formula & symmetry & case & method & remark & result & measured \\
\hline
Mn1 Ni6 Sb1 & P-6m2, #187 & Mg incorporated on the Mn sublattice (MgMn), with 16.7% magnesium & DFT (PBEsol) & not the ground state & lattice constant a 5.114 Å; lattice constant c 4.135 Å; mean distance from the doped site to its 12 nearest neighbours 2.600 Å; change in volume per atom 0.504 % & - \\
Ag2 La1 Mg1 & P63/mmc, #194 & - & DFT (r2SCAN) & - & lattice constant a 4.855 Å; lattice constant c 9.421 Å; density 6.544 g/cm³; mean distance to the nearest neighbour 2.957 Å; shortest distance between two atoms 2.904 Å & - \\
Al5 W1 & P6322, #182 & Nb incorporated on the Al sublattice (NbAl) (site 3 of 3), substituted fraction x = 1/30 & DFT (r2SCAN) & - & lattice constant a 4.888 Å; lattice constant c 8.855 Å; mean distance from the doped site to its 12 nearest neighbours 2.802 Å; change in volume per atom 0.805 % & - \\
Cu1 Sc1 Y1 & P4/nmm, #129 & - & DFT (r2SCAN) & - & lattice constant a 4.494 Å; lattice constant c 6.736 Å; density 4.819 g/cm³; mean distance to the nearest neighbour 2.694 Å; shortest distance between two atoms 2.684 Å & - \\
Ti1 V2 & Fd-3m, #227 & - & DFT (r2SCAN) & - & lattice constant a 7.092 Å & - \\
chalcopyrite CuAlS2 & I-42d & Li substituting for Cu, 1 in 10 & hybrid DFT (HSE06) & - & lattice constant a 5.356 Å; lattice constant c 10.46 Å; mean distance from the doped site to its 4 nearest neighbours 2.382 Å; change in volume per atom 0.433 % & - \\
Hf3 In1 Zr3 & P63/m, #176 & Ge incorporated on the In sublattice (GeIn), substituted fraction x = 1/4 & DFT (r2SCAN) & - & lattice constant a 8.404 Å; lattice constant c 5.102 Å; mean distance from the doped site to its 12 nearest neighbours 3.065 Å; change in volume per atom -1.338 % & - \\
Ba2InO4 & I4/mmm & - & DFT (r2SCAN) & - & lattice constant a 4.227 Å; lattice constant c 13.27 Å; density 6.349 g/cm³; mean distance to the nearest neighbour 2.257 Å; shortest distance between two atoms 2.114 Å & - \\
Mo2 Ni1 Ru1 Si2 & R3m, #160 & - & DFT (r2SCAN) & - & lattice constant a 4.031 Å; lattice constant c 19.56 Å & - \\
ordered AlAs0.2Sb0.8 & I-4, #82 & Bi incorporated on the Sb sublattice (BiSb), substituted fraction x = 1/16 & DFT (r2SCAN) & - & lattice constant a 9.615 Å; lattice constant c 6.085 Å; mean distance from the doped site to its 4 nearest neighbours 2.724 Å; change in volume per atom 0.422 % & - \\
Hf2 N3 Na1 & P-3m1, #164 & O incorporated on the N sublattice (ON) (3-fold site), with 8.33% oxygen & DFT (r2SCAN) & - & lattice constant a 3.230 Å; lattice constant c 8.292 Å; mean distance from the doped site to its 3 nearest neighbours 2.182 Å; change in volume per atom -0.789 % & - \\
IrAl3 & P63/mmc & Pt substituting for Ir, 12.5% Pt & DFT (r2SCAN) & - & lattice constant a 4.279 Å; lattice constant c 7.736 Å; mean distance from the doped site to its 11 nearest neighbours 2.693 Å; change in volume per atom 0.302 % & - \\
N12 O1 P6 Zn4 & I-43m, #217 & - & DFT (r2SCAN) & - & lattice constant a 8.023 Å & a = 8.242 Å \\
Ge3 Sr1 Zn4 & P4/mmm, #123 & Hf incorporated on the Sr sublattice (HfSr), with 25% hafnium & DFT (r2SCAN) & - & lattice constant a 4.401 Å; lattice constant c 7.880 Å; mean distance from the doped site to its 16 nearest neighbours 3.387 Å; change in volume per atom -0.875 % & - \\
C1 Ga2 N1 Sc4 & P-3m1, #164 & - & DFT (r2SCAN) & - & lattice constant a 3.263 Å; lattice constant c 14.25 Å & - \\
potassium tetrafluoromanganate(III) & P21/c, #14 & - & DFT (r2SCAN) & - & lattice constant a 5.744 Å; lattice constant b 7.670 Å; lattice constant c 7.722 Å & a = 5.789 Å (291 K, neutron powder diffraction, on the paper's own axes) \\
Ca1 Ga2 Mg1 & Fm-3m, #225 & - & DFT (r2SCAN) & - & lattice constant a 6.969 Å & - \\
zircon-type lutetium orthovanadate & - & Br incorporated on the O sublattice (Br_O), substituted fraction x = 1/24 & hybrid DFT (HSE06) & - & lattice constant a 7.104 Å; lattice constant c 6.307 Å; mean distance from the doped site to its nearest neighbour 2.346 Å; change in volume per atom 3.528 % & - \\
Pd2Si & P-62m & Re substituting for Si (site 2 of 2), 5.56% Re & DFT (r2SCAN) & - & lattice constant a 6.567 Å; lattice constant c 3.422 Å; mean distance from the doped site to its 9 nearest neighbours 2.646 Å; change in volume per atom 0.682 % & - \\
ordered In0.75Ga1.25NAs & P3m1, #156 & - & DFT (r2SCAN) & - & lattice constant a 3.701 Å; lattice constant c 24.82 Å & - \\
Cu6 Se8 Sn1 W1 & I-4m2, #119 & Hg incorporated on the Cu sublattice (HgCu), substituted fraction x = 1/12 & DFT (PBEsol) & - & lattice constant a 8.001 Å; lattice constant c 11.31 Å; mean distance from the doped site to its 4 nearest neighbours 2.653 Å; change in volume per atom 3.173 % & - \\
Ge1 Hf2 Sb1 & R3m, #160 & - & DFT (r2SCAN) & - & lattice constant a 3.912 Å; lattice constant c 19.99 Å & - \\
Ca2 Pt3 Rh1 Si4 & P-4m2, #115 & - & DFT (r2SCAN) & - & lattice constant a 4.104 Å; lattice constant c 10.11 Å & - \\
CaYS2 & R-3m & Ta substituting for Ca, 1 in 7 & DFT (r2SCAN) & - & lattice constant a 3.925 Å; lattice constant c 19.22 Å; mean distance from the doped site to its 6 nearest neighbours 2.722 Å; change in volume per atom -2.297 % & - \\
C2 K2 Mg1 O6 & R-3m, #166 & B incorporated on the C sublattice (BC), substituted fraction x = 1/8 & DFT (r2SCAN) & - & lattice constant a 5.168 Å; lattice constant c 17.19 Å; mean distance from the doped site to its 3 nearest neighbours 1.360 Å; change in volume per atom 0.604 % & - \\
C1 N3 Ta2 V2 & P3m1, #156 & - & DFT (r2SCAN) & - & lattice constant a 3.142 Å; lattice constant c 11.27 Å & - \\
Ge1 La1 Mn2 Si1 & I4mm, #107 & Mo incorporated on the Mn sublattice (MoMn), substituted fraction x = 1/10 & DFT (r2SCAN) & - & lattice constant a 4.207 Å; lattice constant c 10.96 Å; mean distance from the doped site to its 4 nearest neighbours 2.533 Å; change in volume per atom 7.641 % & - \\
Bi2O2S & C2/c & Zr substituting for Bi, 1 in 16 & DFT (PBEsol) & - & lattice constant a 9.858 Å; lattice constant b 6.555 Å; lattice constant c 6.886 Å; mean distance from the doped site to its 3 nearest neighbours 2.029 Å; change in volume per atom -1.493 % & - \\
Al3 Cu1 Ni2 & P4/mmm, #123 & Pd incorporated on the Cu sublattice (PdCu), substituted fraction x = 1/4 & DFT (r2SCAN) & - & lattice constant a 2.897 Å; lattice constant c 8.745 Å; mean distance from the doped site to its 14 nearest neighbours 2.732 Å; change in volume per atom 1.124 % & - \\
Au2 Nb1 & P6/mmm, #191 & Li incorporated on the Au sublattice (LiAu), substituted fraction x = 1/18 & DFT (r2SCAN) & - & lattice constant a 4.643 Å; lattice constant c 2.735 Å; mean distance from the doped site to its 11 nearest neighbours 2.826 Å; change in volume per atom -1.090 % & - \\
Pd5 Zn1 & P-62m, #189 & - & DFT (r2SCAN) & - & lattice constant a 4.756 Å; lattice constant c 4.504 Å; density 11.25 g/cm³; mean distance to the nearest neighbour 2.728 Å; shortest distance between two atoms 2.711 Å & - \\
Al2 As2 In1 P1 & P3m1, #156 & Sn incorporated on the Al sublattice (SnAl) (site 4 of 4), substituted fraction x = 1/16 & DFT (r2SCAN) & - & lattice constant a 4.074 Å; lattice constant c 20.10 Å; mean distance from the doped site to its 4 nearest neighbours 2.632 Å; change in volume per atom 1.183 % & - \\